Compound	Space group	Case	Theory	Remark	Calculated electronic band gap [eV]	measured
tantalum pentoxide	#59	(100) biaxial strain, ε∥ = -1.5%, ε⊥ = 0	r²SCAN+D3(BJ)	-	2.66	unstrained Ta2O5 (phase not stated): band gap = 4.0 eV (approximate)
HfZrTi2O8	#47	+2% biaxial strain parallel to (001)	HSEsol	-	3.20	-
rosiaite-type NiSb2O6	P-31m	-	HSE03	-	2.85	NiSb2O6 (tetragonal trirutile, P42/mnm): band gap = 3.2 eV (powder, nanostructure, UV-vis absorption)
Ge2Si5C5	#8	-	DFT-PBE	-	0.00	-
Ba2ZrTiO6	#225	10 GPa	SCAN	-	2.91	Ba2ZrTiO6 (alloy, Pm-3m) at ambient pressure: band gap = 3.3 eV (diffuse reflectance)
ordered Pd2Ge0.5Si0.5	#174	-	DFT-r2SCAN	-	0.00	-
α-tin selenide	-	shear strain of +1.2% between the [001] and [100] directions	GW (G₀W₀@PBE)	doubtful	0.90	unstrained SnSe (orthorhombic, Pnma): band gap = 0.9 eV
Sn2SO	-	sheet, -1% biaxial strain in its plane	PBE+D3(BJ)	-	1.45	-
Nb3WC2	#8	+1% axial strain in the [001] direction	DFT-PBE	-	0.00	-
antifluorite potassium telluride	-	-	GW (G₀W₀@PBE)	-	3.96	-
Y3CdAlS7	#173	+1.5% biaxial strain parallel to (0001)	DFT-PBE	-	2.32	-
niobium disulfide	#164	+1% biaxial strain parallel to (0001)	PBE+D3(BJ)	-	0.00	unstrained NbS2 (phase not stated): band gap = 0 eV (a metal, no gap)
TiSnSe4	#10	-1% biaxial strain parallel to (100)	DFT (LDA)	-	0.00	-
GeZnO2	#11	-	DFT (LDA)	-	0.98	-
Ge2O3H2	#148	shear strain of +0.75% between the [11-20] and [1-100] directions	HSE06@PBE	-	6.05	-
CuInSe2	P-4m2	-1% biaxial strain in the (001) plane	PBEsol+D3	-	0.00	unstrained CuInSe2 (I-42d): band gap = 1.0 eV
CaTi2SnO6	#225	keeping the PbTi2SnO6 lattice	SCAN	-	1.86	-
YInAlN3	#107	7.5 GPa	PBE0@PBE	-	2.87	-
ordered Ga0.5Al0.5N	#156	+1% axial strain in the [1-100] direction	HSE06@PBE	-	3.81	-
Ba2SrTi3O9	#35	-	DFT-PBEsol	-	1.78	-
ordered W0.5Mo0.5Se2	#51	+0.5% biaxial strain parallel to (001)	HSE06@PBE	-	1.24	W0.5Mo0.5Se2 (monolayer, P63/mmc): optical gap = 1.57 eV (monolayer, 300 K, photoluminescence)
ordered Ge0.2Si0.8C	#8	12 GPa	HSE06@PBE	-	2.28	-
MgZnSe2	R-3m	-	HSE06@PBE	doubtful: the step to a band edge, which was taken from another method's bands, may not hold here	1.10	-
SrSnO2	#99	keeping the BaSnO2 lattice	HSEsol	-	1.37	-
Mg3Y2As4	P-43m	+0.75% biaxial strain in the (001) plane	HSE06@PBE	-	1.97	-
Rb2CsScF6	#87	-	DFT-r2SCAN	-	6.81	-
ZrV3C4	R-3m	-	DFT-PBE	-	0.00	-
Fe2RhCo	#65	+1% biaxial strain parallel to (100)	PW91	-	0.00	-
Pt3Zn	#221	keeping the Pt3Sn lattice	DFT (LDA)	-	0.00	-
Pb2SnS3	P-3m1	-	DFT-HSE06	-	0.52	-
SnGeSi4	#44	-	DFT-HSE06	-	0.93	-
ordered In0.5Sc0.5N	#115	+0.5% biaxial strain parallel to (001)	DFT-PBEsol	-	1.25	-